formula & symmetry & system & expt. & theory & remark & result \\
\hline
Au$_2$Bi$_2$O$_2$SSe & No. 99 & - & - & r²SCAN & - & conduction-band effective mass 0.25 m_e \\
LaNi$_2$Si$_2$ & No. 139 & - & - & optB86b-vdW & - & density of states within about 0.2 eV of the Fermi energy 0.775 states/eV per atom \\
BiTe & Fm-3m & on the lattice of InTe & - & LDA & - & density of states within about 0.2 eV of the Fermi energy 0.624 states/eV per atom; avg. Fermi velocity v$_F$ 14.28 10⁵ m/s \\
MgAg$_2$SiS$_4$ & No. 121 & at 4 GPa & - & PBEsol & - & lowest q = 0 optical phonon frequency ν$_{opt}$ (minus sign if imaginary) 34.11 cm^-1; mean electronic dielectric constant ε$_∞$ 6.186; orientationally averaged refractive index in the long-wavelength limit 2.487; linear birefringence (e-ray index minus o-ray index) 0.146 \\
RuIr$_3$ & No. 139 & - & - & vdW-DF3-opt2 & - & calculated bandgap energy 0.0 eV \\
TiW$_5$Al$_2$C$_4$ & No. 156 & - & - & PBEsol & - & cell volume per atom 12 Å^3/atom \\
Co$_2$NiIn$_2$ & No. 160 & - & - & r²SCAN+rVV10 & - & net magnetic moment μ 0.7 Bohr magnetons per atom \\
zinc blende BP & - & -2.4% uniaxial strain along [001] & BP (F-43m): smallest direct gap 4.25 eV (film, photo- and electroreflectance) & WC & - & calculated smallest valence-to-conduction band gap at the same k-point 3.173 eV \\
MgNiO2 & I41/amd & +2% biaxial strain in the (001) plane, other dimensions held & - & HSE06 & not the ground state & average nearest-neighbor distance 2.091 angstrom; d$_{min}$(Ni–first shell) 2.093 angstrom; longest Ni–neighbour distance in the first coordination sphere 2.139 angstrom \\
Mg2Y2LuIn & P-3m1 & - & - & r²SCAN & - & ΔH$_f$ -0.3 eV/atom \\
ZrRhAl2 & P4/mmm & - & - & PBEsol & without LO-TO splitting & top zone-centre optical mode 349 cm^-1 \\
BaAu2P4 & Fddd & +2% biaxial strain in the (010) plane & - & HSE06 & without LO-TO splitting & top zone-centre optical mode 470 cm^-1 \\
NbCu & P2/m & - & - & PET-OMat-S (machine-learned potential) & - & ΔH$_f$ 0.1 eV/atom \\
Pt$_5$GaP & No. 123 & - & - & HSE06 & - & density of states within about 0.2 eV of the Fermi energy 0.104 states/eV per atom \\
TaZrCN & Pmm2 & - & - & PBEsol & - & lowest q = 0 optical phonon frequency ν$_{opt}$ (minus sign if imaginary) 151.1 cm^-1; electron-phonon coupling constant λ 0.345; electron mean free path at 300 K 9.800 nm \\
Mn$_2$RuAl$_3$ & No. 123 & - & - & PBEsol & - & net magnetic moment μ 0.7 Bohr magnetons per atom \\
Sc$_2$InAlC & No. 123 & - & - & PET-OMAD-S (machine-learned potential) & - & lowest q = 0 optical phonon frequency ν$_{opt}$ (minus sign if imaginary) 105.5 cm^-1 \\
Ba2TiTaO6 & Fm-3m & - & - & mBEEF & - & cell volume per atom 13 Å^3/atom \\
Ti$_4$Ga$_2$CN & No. 164 & - & - & PBEsol+DMFT & - & long-time d-shell moment in the paramagnet (maximum over sites) 0.112 Bohr magnetons; maximum short-time (τ = 0) d-shell moment 1.558 Bohr magnetons; quasiparticle mass enhancement 1.174 \\
CaTlN & No. 129 & - & - & HSE12s & - & calculated bandgap energy 0.0 eV \\
cubic SrWO$_3$ & - & - & - & PBEsol & - & ΔH$_f$ -2.5 eV/atom \\
CsHgF & No. 129 & - & - & PBEsol+D3 & - & ΔH$_f$ -1.8 eV/atom \\
LaFeCo2 & C2/m & - & - & HSE12 & - & net magnetic moment μ 1.5 Bohr magnetons per atom \\
VCu$_3$ & No. 221 & - & - & MACE-MPA-0 (machine-learned potential) & - & polycrystalline longitudinal sound velocity 4.797 km/s; aggregate shear-wave velocity V$_S$ 2.339 km/s; Θ$_D$ (elastic) 334.8 K \\